compound & space group & case & theory & remark & computed smallest direct gap [eV] & experimental value \\
\hline
NaBiTi$_2$O$_6$ (NBT) & #99 & - & PW91 & - & 2.450 & NaBiTi2O6 (alloy, R3c): band gap = 3.26 eV (diffuse reflectance) \\
ScBiAl2O6 & R3 & +0.8% uniaxial strain along [0001] & PBE0 & doubtful: the step to a band edge, which was taken from another method's bands, may not hold here & 5.151 & - \\
InY3Al2N6 & P3m1 & - & HSE06@PBE & - & 2.077 & - \\
Hf2GeTiO8 & P-4m2 & - & r2SCAN+rVV10 & - & 1.739 & - \\